Computed values

Crystal & Symmetry & System & Theory & Remark & Result & observed \\
\hline
SrNiGe2O6 & C2/c & - & PBE+U & - & maximum spin magnetic moment on a single atom 1.810 Bohr magnetons & - \\
SrSi2 & P-3m1 & - & PET-OMat-S (machine-learned potential) & - & C44 49.11 GPa; Poisson's ratio (Hill) 0.210; longitudinal wave velocity of the polycrystalline aggregate 5.574 km/s; aggregate shear-wave velocity VS 3.376 km/s; Debye temperature from elastic constants 387.3 K & SrSi2 (P4332): Debye temperature = 380 K (polycrystal, from elastic constants, quoted from Hashimoto et al.) \\
Ti2TaNbB8 & Pmmm & - & PBE & - & near-Fermi-level density of states (DOS, window half-width ≈ 0.4 eV) 0.249 states/eV per atom & - \\
TiW2VSi4 & Pmm2 & - & PBE & - & crystallographic density Dx 8.242 g/cm3; mean distance to the closest neighbouring atom 2.556 Å; unit-cell parameter a 2.954 Å; unit-cell parameter b 7.725 Å; lattice constant c 5.111 Å; ⟨d⟩ from the V site to its 12 NNs 2.754 Å & - \\
CaSnZn2O4 & C2/m & - & LDA & - & calculated minimum direct band gap 1.366 eV & - \\
Pt7FeNi8 & Fmmm & fixed Mn7FeNi8 cell & r2SCAN+rVV10 & - & calculated electronic band gap 0.00 eV & - \\
L12 Ni3Fe & Pm-3m & - & r2SCAN & - & K0 212 GPa & - \\
Mn6FeNi & Pm-3 & - & PBEsol & doubtful: the average over energy may be far from the value at the Fermi level itself, and can even change the other way & near-Fermi-level density of states (DOS, window half-width ≈ 0.2 eV) 1.410 states/eV per atom & - \\
MnPdPtCo & P4mm & - & PBE & - & near-Fermi-level density of states (DOS, window half-width ≈ 0.2 eV) 1.307 states/eV per atom; mean carrier speed at the Fermi energy 2.434 10⁵ m/s; spin polarization P close to the Fermi level -14.64 %; maximum spin magnetic moment on a single atom 3.260 Bohr magnetons & - \\
ScGaMgO4 & R3m & - & PBE & doubtful & direction-averaged hole mass mh (harmonic mean) 1.500 m_0 & - \\
SnGe2Se3 & P-3m1 & +1% biaxial strain in the (0001) plane & PBE & - & unit-cell parameter a 4.135 Å; lattice constant c 9.979 Å; crystallographic density Dx 5.630 g/cm3; mean distance to the closest neighbouring atom 2.888 Å; distance from tin to the closest atom in its first coordination shell 3.003 Å; maximum distance from Sn to its first-shell neighbors 3.003 Å & - \\
gray tin (Sn) & - & -1.5% (001) biaxial strain & GFN1-xTB (tight binding) & - & elastic strain energy 2.826 meV atom⁻¹; avg. in-plane stress (+ = tension) -0.877 GPa & - \\
InGa2Sb2As & P3m1 & +0.5% (11-20) biaxial strain & PBE & - & near-Fermi-level density of states (DOS, window half-width ≈ 0.2 eV) 0.070 states/eV per atom & - \\
Ca2TiSnO6 & P4mm & - & PBEsol+U & - & V/N 12.7 Å³/atom & - \\
CsAgO & I4/mmm & I4/m starting geometry & MACE-MPA-0 (machine-learned potential) & - & heat of formation -0.87 eV per atom & - \\
Nb3AsP2 & Cm & ordered Cm structure with 50% unlike-atom pairs & SevenNet-0 (machine-learned potential) & - & heat of formation -0.84 eV per atom & - \\
TaPdGe & P4/nmm & - & rSCAN & - & calculated electronic band gap 0.00 eV & - \\
TiNb2TaC4 & P2/m & under uniaxial strain of +1.5% in the [100] direction & r2SCAN & - & V/N 11.1 Å³/atom & - \\
PdNiGe2 & P21/c & - & PBE & - & unit-cell parameter a 7.054 Å; unit-cell parameter b 5.605 Å; lattice constant c 7.054 Å; crystallographic density Dx 8.442 g/cm3; mean distance to the closest neighbouring atom 2.433 Å; β (conventional cell) 118.9 deg & - \\
TiWCN & R3m & - & r2SCAN+SOC & doubtful: it includes the strain energy of another functional's geometry & heat of formation -0.78 eV per atom & - \\
orthorhombic GeSe & - & - & LDA & - & V/N 21.3 Å³/atom & volume = 22.57 Å³/atom (diffraction) \\
CoRuGeSi & Pmn21 & - & MACE-MPA-0 (machine-learned potential) & - & V/N 13.6 Å³/atom & - \\
GeSi2O6 & C222 & -0.5% (001) biaxial strain & PET-OMat-S (machine-learned potential) & - & elastic strain energy 0.271 meV atom⁻¹; avg. in-plane stress (+ = tension) -0.583 GPa & - \\
In2SiF6 & Fm-3m & - & r2SCAN & - & heat of formation -2.73 eV per atom & - \\